Simulation summary

formula; symmetry; system; method; remark; result; experiment
Pb5S2Se2Te; I-4m2; -; SCAN; -; hole eff. mass (directional harmonic avg.) 0.295 m0; -
SnO2; C2; -1% biaxial strain in the (001) plane; DFT-PBEsol; doubtful; hole eff. mass (directional harmonic avg.) 6.223 m0; -
SnSSe; -; sheet; DFT-PBEsol; -; hole eff. mass (directional harmonic avg.) 0.343 m0; -
geikielite (MgTiO3); R-3; -; PBEsol+U; doubtful; hole eff. mass (directional harmonic avg.) 2.301 m0; -
HfO2; C2/m; +1.6% biaxial strain in the (100) plane, other dimensions held; GLLB-SC; doubtful; hole eff. mass (directional harmonic avg.) 5.689 m0; -
LaSiGeTaO8; I-4m2; -; DFT (LDA); doubtful; hole eff. mass (directional harmonic avg.) 0.874 m0; -
Na3SbS3; R3c; -; DFT-PBEsol; -; hole eff. mass (directional harmonic avg.) 1.189 m0; -
GeSi3O8; Pmmm; +1.6% biaxial strain in the (001) plane; vdW-DF-cx; -; "hole eff. mass (directional harmonic avg.) 1.261 m0; ΔE vs. the undeformed cell 9.894 meV/atom; average in-plane stress (tensile positive) 11.30 GPa"; -
CdInAlTe4; -; free-standing 2D crystal; TPSS; -; hole eff. mass (directional harmonic avg.) 0.454 m0; -
clinoenstatite-type MgGeO3; -; +1.2% uniaxial strain along [001]; DFT-PBEsol; -; "hole eff. mass (directional harmonic avg.) 2.027 m0; ΔE vs. the undeformed cell 0.845 meV/atom; uniaxial stress σ (positive in tension) 2.475 GPa"; -
Al8Te2Se3S3; Cm; -; rev-vdW-DF2; -; hole eff. mass (directional harmonic avg.) 0.644 m0; -
Ga6PAs5; P3m1; on the lattice of Al6PAs5; DFT-PBEsol; -; hole eff. mass (directional harmonic avg.) 0.082 m0; -
Al2SeS; -; free-standing 2D crystal, +3% biaxial strain in its plane; revPBE; doubtful; hole eff. mass (directional harmonic avg.) 2.467 m0; -
Li3PS2Se2; Fmm2; -4.5% uniaxial strain along [001]; rSCAN; -; hole eff. mass (directional harmonic avg.) 1.111 m0; -
Cs5Cl3Br2; Immm; -; DFT-PBEsol; doubtful; hole eff. mass (directional harmonic avg.) 1.465 m0; -
olivine LiMnPO4; -; -; DFT-PBEsol; not the ground state; "hole eff. mass (directional harmonic avg.) 3.074 m0; largest atomic spin magnetic moment 4.502 μB"; ordered moment 4.29 μB (for Mn)
GaAl2P3; I-4m2; on the lattice of GaAl2As3; DFT-PBE; -; hole eff. mass (directional harmonic avg.) 0.240 m0; -
WTeO6; P2_1; -; DFT-r2SCAN; -; hole eff. mass (directional harmonic avg.) 1.362 m0; -
Al2Ga6Te3Se3S2; Pm; at 6 GPa; PBE+D3(BJ); -; hole eff. mass (directional harmonic avg.) 0.272 m0; -
MoWS4; P-6m2; +0.8% biaxial strain in the (0001) plane; GLLB-SC; -; hole eff. mass (directional harmonic avg.) 0.753 m0; -
Hf2GeSiO8; Cmm2; +3.6% shear strain between [001] and [100]; GLLB-SC; -; hole eff. mass (directional harmonic avg.) 2.410 m0; -
HfZr2TiO8; P-42m; +0.75% biaxial strain in the (001) plane; DFT-PBEsol; doubtful; hole eff. mass (directional harmonic avg.) 2.286 m0; -
Ba4Hf3ZrS12; P-1; -; DFT-PBEsol; -; hole eff. mass (directional harmonic avg.) 0.337 m0; -
BaFe2HfO6; R3; +2% biaxial strain in the (10-10) plane, other dimensions held; DFT-PBE; doubtful; hole eff. mass (directional harmonic avg.) 1.685 m0; -
H4SnN2F2; C2/m; +1.5% shear strain between [001] and [010]; rev-vdW-DF2; doubtful; hole eff. mass (directional harmonic avg.) 1.027 m0; -
WMo3S4Te4; Pm; +3% biaxial strain in the (001) plane, other dimensions held; MS2; -; hole eff. mass (directional harmonic avg.) 0.982 m0; -
SnTiI8; P2; -; PBE+D3(BJ); -; hole eff. mass (directional harmonic avg.) 0.662 m0; -
Cd4HgS5; I-4m2; -; DFT-PBE; -; hole eff. mass (directional harmonic avg.) 0.230 m0; -
Rb2CO3; P63/mcm; -; DFT-r2SCAN; -; hole eff. mass (directional harmonic avg.) 2.951 m0; -
ZrNBr; -; sheet, -2% biaxial strain in its plane; DFT (LDA); -; "hole eff. mass (directional harmonic avg.) 1.558 m0; ΔE vs. the undeformed cell 12.03 meV/atom; mean in-plane 2D stress (positive = tensile) -5.432 N/m"; -
La3NbO7; Cmcm; +2.4% uniaxial strain along [100]; DFT-PBEsol; -; hole eff. mass (directional harmonic avg.) 1.956 m0; -
SnPt2S6; P-31m; +2% biaxial strain in the (0001) plane; PBE+D3(BJ); -; "hole eff. mass (directional harmonic avg.) 0.654 m0; ΔE vs. the undeformed cell 8.798 meV/atom; average in-plane stress (tensile positive) 3.489 GPa"; -